Compound	Symmetry	System	Functional	Remark	Result	experimental value
Sc3Ga2AlN6	Cm	-	r2SCAN	-	distance from nitrogen to the closest atom in its first coordination shell 1.855 angstrom; maximum first-shell N–neighbour separation r_max 2.143 angstrom	-
NbWSi4	P21/m	+2.4% biaxial strain in the (001) plane, other dimensions held	PBE	-	DOS within ~0.4 eV of E_F 0.269 states/eV per atom	-
CAsH₆F	-	atomically thin sheet	PBE	doubtful	E_vac − E_CBM 2.5 eV	-
GeO₄Ti	Cmmm, no. 65	-	LDA+U	without LO-TO splitting	ω_max(Γ) 815 cm-1	-
InNaTe₂	I4/mcm, no. 140	-	PBEsol	-	conduction-band effective mass 0.21 m₀	-
AsClGaLi	I2₁2₁2₁, no. 24	ε_biax = +1% in the (010) plane	PET-MAD-S 1.6+D3(BJ) (machine-learned potential)	-	softest optical mode frequency at q = 0 (negative if unstable) 73.40 cm-1	-
hafnium(IV) oxide	Pca2₁, no. 29	uniaxial strain ε = -0.8% along [010]	SCAN	-	computed band gap 4.9 eV	unstrained HfO2 (phase not stated): band gap = 5.8 eV (approximate)
NbNi₃	Pmmn, no. 59	ε_biax = +1.2% in the (010) plane	revTPSS	-	computed band gap 0.0 eV	-
CGe₃Si₂Sn₂	R3m, no. 160	at 2 GPa	PET-OMat-S (machine-learned potential)	-	volume 22 Å³ per atom	-
ordered Ba₀.₅Sr₀.₅FCl	Imma, no. 74	uniaxial strain ε = -0.75% along [001]	PET-MAD-S 1.6 (machine-learned potential)	-	volume 22 Å³ per atom	-
gamma-trigermanium tetranitride	-	(001) in-plane biaxial strain of +1.5%, no out-of-plane cell relaxation	r²SCAN0	-	computed minimum vertical band gap 4.227 eV	-
AgAuZn₆	R3̄m, no. 166	-	PET-OMat-S (machine-learned potential)	-	volume 16 Å³ per atom	-
InLa	Pm-3m	on the lattice of ThLa	r2SCAN	-	computed band gap 0.0 eV	-
Ga3AlP3Sb	Pmm2	-	LDA	-	computed minimum vertical band gap 0.721 eV	-
Sc5SbSe4Te5	Cm	-	MACE-MPA-0 (machine-learned potential)	without LO-TO splitting	ω_max(Γ) 260 cm-1	-
ordered In₀.₇₅Al₀.₂₅P	Amm2, no. 38	-	PBEsol	-	computed band gap 0.8 eV	In0.75Al0.25P (alloy, P63mc): band gap = 2.05 eV (nanostructure, 300 K, cathodoluminescence)
PtSe₄Ti	C2/m, no. 12	-	r2SCAN	doubtful	DOS within ~0.2 eV of E_F 0.178 states/eV per atom	-
NbO₅Ta	Pm, no. 6	-	PBEsol	-	volume 14 Å³ per atom	-
AlCuMo₃Nb₃	R3, no. 146	shear strain of +2.4% between the [112̄0] and [0001] directions	PBE	-	computed band gap 0.0 eV	-
m-zirconium(IV) oxide	-	-	GLLB-SC	-	computed band gap 6.6 eV	band gap = 5.5 eV
Al₃O₆Sc	R3, no. 146	-	PBE	doubtful: it includes the strain energy of another functional's geometry	formation enthalpy -3.0 eV per atom	-
NbO₄Ti	Pca2₁, no. 29	(100) in-plane biaxial strain of -3.6%, no out-of-plane cell relaxation	PBE	-	nearest-neighbor distance averaged over all atoms 1.925 angstrom; distance from titanium to the closest atom in its first coordination shell 1.898 angstrom; maximum first-shell Ti–neighbour separation r_max 2.090 angstrom	-
ordered Cd₀.₅Zn₀.₅S	R3m, no. 160	-	PBE	-	a 4.013 angstrom; cell parameter along the c axis 19.87 angstrom; crystal density 4.348 g/cm^3; nearest-neighbor distance averaged over all atoms 2.411 angstrom	-
GaAlP2	P-4m2	+1.5% biaxial strain in the (001) plane	RPBE	-	energy relative to the unstrained structure 3.739 meV atom⁻¹; average in-plane stress (σ_xx + σ_yy)/2 (tensile > 0) 1.820 GPa	-